DFT results

Ba2TiPtO6 [Fm-3m], on the lattice of Ba2ZrPtO6 / HSE / calculated band gap 2.18 eV
Pb5Se4Te [R3m] / GGA-PBEsol / energy of formation -0.35 eV per atom
K2TeBr4I2 [I4/m], +3% biaxial strain in the (001) plane / GGA-PBEsol / energy relative to the unstrained cell 2.156 meV/atom / mean in-plane stress, positive in tension 0.288 GPa
CaYCo2Ge2 [P-3m1] / HSE / volume 18.6 Å³ per atom
MoPt2-type CrNi2 [Immm] / r²SCAN / transverse speed of sound in a polycrystal 3.630 km/s / elastic Debye temperature 550.4 K
FrAsN2 [Fd-3m] / PET-MAD-S 1.6 (machine-learned potential) / energy of formation 0.18 eV per atom
ZrFeIrIn [F-43m] / GGA-PBEsol / energy of formation -0.37 eV per atom
GaAl3P3As [P3m1] / r²SCAN+D3(BJ) / static permittivity 10.1
TaNb [Cmme], on the lattice of TaW / HSE / calculated band gap 0.00 eV
Y2NiN2 [I4/mmm] / HSE / calculated band gap 0.00 eV
BZO [I4/mcm], +3% shear strain between [110] and [001] / MACE-MPA-0 (machine-learned potential) / energy relative to the unstrained cell 3.182 meV/atom / shear stress 2.258 GPa
Ta5Rh [P4/mmm], -2% biaxial strain in the (001) plane / GGA-PBEsol (remark: without LO-TO splitting) / top optical phonon 195 cm⁻¹
Na4PdPtH4 [Cmmm] / r²SCAN / density 4.675 g/cm³ / mean distance to the nearest neighbour 1.949 Å / lattice constant a 5.038 Å / lattice constant b 11.13 Å / lattice constant c 5.034 Å / mean distance from the Na site to its 5 nearest neighbours 2.490 Å
In3BN2P2 [Pm], on the lattice of Ga3BN2P2 / GGA-PBEsol / density of states within about 0.2 eV of the Fermi level 0.063 states/eV per atom
CsKAgSb [P21/m], -3.6% biaxial strain in the (001) plane / HSE (remark: without LO-TO splitting) / top optical phonon 190 cm⁻¹
Ba2LaNbO6 [R-3], on the lattice of Ba2LaBiO6 / r²SCAN / lowest optical phonon at the zone centre (negative if imaginary) 34.76 cm⁻¹ / mean electronic relative permittivity 4.456 / long-wavelength refractive index (mean over directions) 2.111 / birefringence (extraordinary less ordinary index) -0.017
NaInSe2 [P-3m1], -3% biaxial strain in the (0001) plane / DFT-LDA / volume 21.9 Å³ per atom [experimental value: unstrained NaInSe2 (R-3m): volume = 23.79 Å³/atom (diffraction)]
Pd8TeS [P-4], -1.6% biaxial strain in the (001) plane / CHGNet 0.3.0 (machine-learned potential) (remark: without LO-TO splitting) / top optical phonon 231 cm⁻¹
4H-germanium [P63/mmc] / GGA-PBEsol / volume 23.0 Å³ per atom [experimental value: Ge (Fd-3m): volume = 22.63 Å³/atom (298 K, diffraction)]
NaRhSe2 [R3m] / GGA-PBEsol / elastic constant C13 37.53 GPa / elastic constant C33 72.68 GPa / elastic constant C44 13.28 GPa / Poisson's ratio (Hill average) 0.330 / longitudinal speed of sound in a polycrystal 3.942 km/s / transverse speed of sound in a polycrystal 1.985 km/s
In5As4Sb [R3m] / GAM / energy of formation -0.09 eV per atom
Sc6O [P-31m], at 1.5 GPa / r²SCAN (remark: without LO-TO splitting) / top optical phonon 372 cm⁻¹
Cs2LiGaCl6 [Fm-3m], at 1 GPa / WC / calculated smallest direct gap 2.542 eV
VIr [P21/m], on the lattice of NbIr / r²SCAN / density of states within about 0.2 eV of the Fermi level 0.900 states/eV per atom / mean Fermi velocity 3.117 10⁵ m/s / Drude plasma energy (mean over directions) 4.065 eV / resistivity times mean free path, ρλ (mean over directions) 10.92 10⁻¹⁶ Ω m²
BaSrAu2 [P4/mmm] / PET-OMat-S (machine-learned potential) (remark: without LO-TO splitting) / top optical phonon 115 cm⁻¹
InScCu4 [F-43m] / MS0 / energy of formation -0.34 eV per atom
Hf2InGa [P4/mmm] / WC / energy of formation -0.34 eV per atom
L12 TaCo3 [Pm-3m], +1.6% biaxial strain in the (111) plane / r²SCAN / lowest optical phonon at the zone centre (negative if imaginary) 166.5 cm⁻¹
Ga5P4Sb [Cm] / HSE (remark: doubtful) / hole mass (harmonic mean over directions) 0.219 m_e
BeCd3Se4 [I-42m] / GGA-PBEsol / bulk modulus 58 GPa
Ba2CaZnO4 [Cmmm] / r²SCAN / density 5.256 g/cm³ / mean distance to the nearest neighbour 2.296 Å / lattice constant a 7.181 Å / lattice constant b 11.39 Å / lattice constant c 3.432 Å / mean distance from Ca to its 6 nearest neighbours 2.582 Å
Cu2Al2SeSTe2 [C2], +1.5% uniaxial strain along [010] / GGA-PBEsol (remark: doubtful) / static permittivity 11.1